Simulation summary

At the PET-OMat-S (machine-learned potential) level, 2H-CuInO2 in P63/mmc shows a volume of 14 Å³ per atom. As measured, CuInO2 (R-3m) has a volume of 13.60 Å³/atom (diffraction).